Calculated properties

Tl₂GeS₄ in #2; r²SCAN+rVV10; shear modulus 9 GPa; Young's modulus 23 GPa
RbPrCdS₃ in #63; r²SCAN+rVV10; shear modulus 15 GPa; Young's modulus 37 GPa
Li₆TaTe₃SeI₃ in #146; r2SCAN; shear modulus 7 GPa; Young's modulus 18 GPa
Ba3Hf4Ta4O21 in P3c1; r2SCAN; shear modulus 74 GPa; Young's modulus 188 GPa
half-Heusler LuPtSb in F-43m; r²SCAN+rVV10; shear modulus 58 GPa; Young's modulus 150 GPa
fluorite-type CuAl2 in Fm-3m; r2SCAN; shear modulus 64 GPa; Young's modulus 160 GPa; vs expt.: CuAl2 (I4/mcm): shear modulus 41.4 GPa (4.2 K, ultrasonic pulse-echo); CuAl2 (theta phase, I4/mcm): Young's modulus 109.9 GPa (4.2 K, pulse-echo-overlap ultrasound)
TcAlGe in P4/nmm; r2SCAN; shear modulus 148 GPa; Young's modulus 351 GPa
BaLuAgTe₃ in #63; r2SCAN; shear modulus 20 GPa; Young's modulus 51 GPa
ordered MgSe₀.₅S₀.₅ in #166; r²SCAN+rVV10; shear modulus 46 GPa; Young's modulus 114 GPa
Li₂BaGa₂O₂N₂ in #84; LDA; shear modulus 71 GPa; Young's modulus 176 GPa
ScZr2Ti3CuTe2 in Amm2; r²SCAN+rVV10; shear modulus 65 GPa; Young's modulus 164 GPa
SrTh2GeNb2O12 in C2/c; r2SCAN; shear modulus 58 GPa; Young's modulus 155 GPa
FeRu2Al4Si in P4/mmm; r2SCAN; shear modulus 95 GPa; Young's modulus 243 GPa
ZnAl in #109; r2SCAN; shear modulus 22 GPa; Young's modulus 61 GPa
LaCu2O4 in C2/m; r²SCAN+U; shear modulus 42 GPa
silicon(IV) oxide (SiO₂) in #9; r2SCAN; shear modulus 24 GPa; Young's modulus 52 GPa; vs expt.: SiO2 (P3221): shear modulus 44.1 GPa (single crystal, Hill average of measured single-crystal constants); SiO2 (amorphous, vitreous): Young's modulus 73 GPa (298 K)
FeCo₃Ga₄ in #123; r2SCAN; shear modulus 85 GPa; Young's modulus 216 GPa
SrMnVO₅ in #55; r2SCAN; shear modulus 55 GPa; Young's modulus 144 GPa
LiBaO in #129; r2SCAN; shear modulus 19 GPa; Young's modulus 48 GPa
MgHfN₂ in #141; r2SCAN; shear modulus 158 GPa; Young's modulus 377 GPa
As₂TeO₈ in #76; r²SCAN+rVV10; shear modulus 86 GPa; Young's modulus 206 GPa
ScZr₂N₃ in #164; r2SCAN; shear modulus 169 GPa; Young's modulus 412 GPa
barium indium niobate (Ba₂InNbO₆) in #99; r²SCAN+rVV10; shear modulus 84 GPa; Young's modulus 211 GPa
cubic K₂LiAlH₆; r²SCAN+rVV10; shear modulus 28 GPa; Young's modulus 66 GPa